Simulation summary

rhombohedral BiFeO₃ was studied in Boltzmann equation in r2SCAN+U (remark: without scattering by spins), where its ratio of maximum to minimum directional lattice thermal conductivity at 300 K from the Boltzmann transport equation with r2SCAN+U equals 1.03, its lattice thermal conductivity along the least conductive direction at 300 K (r2SCAN+U) equals 3.76 W/mK and its average lattice thermal conductivity at 300 K from the Boltzmann transport equation with r2SCAN+U equals 3.84 W/mK. As measured, it has a thermal conductivity of 2.17 W/(m K) (295 K, optothermal Raman thermometry).

the A15 V₃Ir (221) surface (Pm-3n, No. 223) was studied in r2SCAN, where its WF equals 4.1 eV.

Ba₂LaCu₂TaO₈ (P4/mmm, No. 123) was studied in r2SCAN, where its calculated lowest direct bandgap equals 0.99 eV.

the LaMg₈Al₄ (112) surface (I4/mmm, No. 139) was studied in r2SCAN, where its surface energy equals 0.8 J/m².

Within r2SCAN+rVV10, CuAl2-type Ta2Ni (I4/mcm) is found to have a mean atomic volume of 15 Å3/atom. Experimentally, it has a volume of 15.55 Å³/atom (diffraction).

Within optB86b-vdW, HfTe (P4/nmm, No. 129) is found to have a magnetization M of 0.0 μB per atom.

Ba2Ni3N2 (Aea2) was studied in G₀W₀@r2SCAN, where its inelastic lifetime τ of 2 eV electrons in the G0W0 approximation equals 3.7 fs, its mean free path for inelastic scattering of 2 eV electrons at the G0W0 level equals 1.0 nm, its mean free path for inelastic scattering of 5 eV electrons at the G0W0 level equals 0.4 nm, its inelastic lifetime τ of 2 eV holes in the G0W0 approximation equals 2.3 fs and its G0W0 hole inelastic mean free path at 2 eV equals 0.1 nm.

Zn₅SeS₄ (I-4m2, No. 119) was studied in AMSET without the carriers' screening of phonons (r2SCAN's bands fitted to HSE06's, with spin-orbit coupling), where its relative contribution of polar optical phonons to electron scattering in the pure crystal at 900 K equals 96 %, its best-to-worst-axis S²σ ratio at 900 K from AMSET, at the electron concentration that maximizes the best-axis S²σ equals 1.0, its AMSET power factor at 900 K and optimal electron doping along the most favourable axis equals 4.7 μW/(cm K²), its electron conductivity σn at 900 K (10¹⁹ electrons/cm³, AMSET) equals 70 S/cm and its electron mobility at n = 10¹⁹ cm⁻³ and 900 K (AMSET) equals 44 cm² V⁻¹ s⁻¹.